MnHg₂Pb₂ in No. 69
functional: MACE-MPA-0 (machine-learned potential)
bulk modulus: 34 GPa

In₇GaN₈ in No. 156
functional: DFT (PBEsol)
volume: 15.0 Å³/atom

Sn4S5Se3, sheet, +4.8% biaxial strain in its plane
functional: PW91
remark: doubtful
ionization energy: 6.56 eV

CoPt₂Cu in No. 187
functional: DFT (PBE)
density of states within about 0.2 eV of the Fermi level: 1.033 states/eV per atom
mean Fermi velocity: 3.536 10⁵ m/s
spin polarisation near the Fermi level: -61.95 %
largest spin moment on one atom: 1.939 μB

orthorhombic CsPbBr₃ in No. 62, (001) in-plane biaxial strain of -1.2%
functional: DFT (PBEsol)
calculated smallest direct gap: 2.878 eV

beta-GaS in P63/mmc, -1.5% biaxial strain in the (0001) plane
functional: DFT (LDA)
volume: 20.2 Å³/atom
observed: unstrained GaS (P63/mmc): volume = 21.57 Å³/atom (diffraction)

CdTe
functional: PET-MAD-S 1.6 (machine-learned potential)
shear modulus (Hill average): 9.21 GPa
Young's modulus (Hill average): 25.51 GPa
energy relative to the wurtzite structure: -2.44 meV/atom
Poisson's ratio (Hill average): 0.385
longitudinal speed of sound in a polycrystal: 2.949 km/s
transverse speed of sound in a polycrystal: 1.276 km/s
observed: shear modulus = 14 GPa (polycrystal, 298 K), Young's modulus = 38.4 GPa, Poisson's ratio = 0.4, longitudinal speed of sound = 3.4 km/s (zincblende, 300 K), transverse speed of sound = 1.7 km/s (zincblende, 300 K)

Sn₂NBr, ultrathin sheet
functional: DFT (PBE)
ionization energy: 5.42 eV

GaAlO₃ in No. 161, ε = +3% along [0001], all other strain components zero
functional: DFT (PBEsol)
mean electron mass: 0.31 m_e

AgFeO₂ in No. 63, uniaxially strained by +2% along [100]
functional: HSE03
net moment: 0.00 μB/atom

Sn₃V₂O₈, ultrathin sheet, in-plane ε_xx = ε_yy = +2.4%
functional: revPBE
ionization energy: 5.48 eV

Co₃NiSi₈ in No. 12, (100) in-plane biaxial strain of +1.5%
functional: PET-OMat-S (machine-learned potential)
volume: 13.1 Å³/atom

Ti₂VMoN₂ in No. 44, uniaxially strained by +2% along [010]
functional: DFT (LDA)
calculated band gap: 0.00 eV

PbGe2Te3 in Immm
functional: PET-OMat-S (machine-learned potential)
volume: 30.0 Å³/atom

Hf₃SiO₈ in No. 71
functional: DFT (PBE)
volume: 11.5 Å³/atom

MoSTe in No. 160
functional: r2SCAN+rVV10
shear modulus (Hill average): 33.19 GPa
Young's modulus (Hill average): 81.86 GPa
elastic constant C11: 174.6 GPa
elastic constant C12: 43.48 GPa
elastic constant C13: 16.45 GPa